First-principles data

VAsH in Cmmm, No. 65 by DFT (PBEsol) (remark: not the ground state) → magnetic moment per atom 0.00 μB/atom
InBiPBr, sheet, +4% biaxial strain in its plane by MS2 → E(ε) − E(0) 18.06 meV per atom, average in-plane stress σ<sub>2D</sub> (+ tensile, − compressive) 2.041 N/m
AlAg<sub>2</sub>Li in Fm-3m, No. 225 by PET-MAD-S 1.6 (machine-learned potential) → min. optical phonon freq. at Γ (imag. as negative) 103.9 cm^-1
Sn<sub>2</sub>ScKO<sub>6</sub> in Amm2, No. 38 by PBE0 → calculated E<sub>g</sub>^dir 4.616 eV
GaIn<sub>2</sub>P<sub>2</sub>As in P3m1, No. 156, on the lattice of In2GaP2Sb by PET-MAD-S 1.6 (machine-learned potential) → bulk modulus 48 GPa
CdZn3S4 in P3m1 by DFT (PBE) → calculated E<sub>g</sub> 1.66 eV [measured: Cd0.25Zn0.75S (alloy, P63mc): band gap 3.2 eV (film, optical absorption)]
Sn3Ge3N8 in C2, +1% uniaxial strain along [100] by r2SCAN meta-GGA → electron effective mass m* 0.14 m_e
TiHf<sub>3</sub>S<sub>8</sub> in P2/m, No. 10 by PBE+D3(BJ) → cell parameter a 6.138 Å, lattice parameter b 3.549 Å, lattice parameter c 11.40 Å, density ρ 5.617 g cm⁻³, nearest-neighbor distance averaged over all atoms 2.492 Å, cell angle beta (conventional cell) 90.03 deg
B-tantalum pentoxide in C2/c, No. 15 by DFT (PBE) → atomic volume 12.4 Å^3/atom [measured: Ta2O5 (Pmmm): volume 12.73 Å³/atom (diffraction)]
WVC in P3m1, No. 156, on the lattice of TaWC by DFT (PBE) → density of states N(E) averaged over approximately E<sub>F</sub> ± 0.2 eV 0.519 states/eV per atom, average electron speed at the Fermi level 4.262 10⁵ m/s
rutile-type ruthenium dioxide by DFT (PBEsol) → atomic volume 10.2 Å^3/atom [measured: volume 10.45 Å³/atom (diffraction)]
InSc<sub>4</sub>N<sub>5</sub> in R-3m, No. 166, +1% biaxial strain in the (0001) plane by WC → electron effective mass m* 0.37 m_e
VTiZr<sub>2</sub>C<sub>4</sub> in Pmmm, No. 47, +3% uniaxial strain along [100], other dimensions held by DFT (PBE) → density of states N(E) averaged over approximately E<sub>F</sub> ± 0.2 eV 0.332 states/eV per atom, E(ε) − E(0) 13.65 meV per atom, applied uniaxial stress (σ > 0 for tension) 12.53 GPa
SnCoVO4 in Imma by PBE+U → calculated gap between occupied and unoccupied bands at the sampled k-points (may overestimate the band gap, reported as 0 below 0.1 eV) 0.00 eV
ZnSiN2 in P3m1 by WC → atomic volume 10.5 Å^3/atom
beta-gallium nitride, at 6 GPa by DFT (PBE) → average electronic part of the relative permittivity 5.746 [measured: GaN (zincblende, F-43m) at ambient pressure: electronic permittivity 5.3 (300 K)]
tetragonal copper(I) sulfide, +1% uniaxial strain along [110] by r2SCAN meta-GGA (remark: without LO-TO splitting) → highest phonon wavenumber at q = 0 (without LO–TO splitting) 323 cm^-1
ZnCdSe<sub>2</sub> in R3m, No. 160, +1% biaxial strain in the (0001) plane by Stillinger-Weber (force field) (remark: without LO-TO splitting) → highest phonon wavenumber at q = 0 (without LO–TO splitting) 314 cm^-1
Ge3C in P-4m2 by DFT-LDA → bulk modulus 101 GPa
SrScB4C4 in P4/m by r2SCAN meta-GGA → density of states N(E) averaged over approximately E<sub>F</sub> ± 0.2 eV 0.099 states/eV per atom
Fe<sub>3</sub>Co in P4/mmm, No. 123, +1.5% biaxial strain in the (001) plane, other dimensions held by DFT-LDA → density of states N(E) averaged over approximately E<sub>F</sub> ± 0.2 eV 0.762 states/eV per atom, average electron speed at the Fermi level 3.046 10⁵ m/s, spin polarisation in the vicinity of the Fermi level -5.25 %, largest local magnetic moment (spin contribution) 2.480 μB
NiCoHfSi<sub>2</sub> in I-4m2, No. 119 by MACE-MPA-0 (machine-learned potential) → atomic volume 13.6 Å^3/atom
Sn<sub>2</sub>K<sub>2</sub>Si<sub>2</sub>O<sub>7</sub> in P-3m1, No. 164 by DFT-LDA (remark: doubtful: it includes the strain energy of another functional's geometry) → E<sub>form</sub> -2.45 eV/atom
PdPtGeSi in Pm, No. 6, +0.8% uniaxial strain along [100] by r2SCAN meta-GGA → density of states N(E) averaged over approximately E<sub>F</sub> ± 0.2 eV 0.271 states/eV per atom, E(ε) − E(0) 0.423 meV per atom, applied uniaxial stress (σ > 0 for tension) 1.218 GPa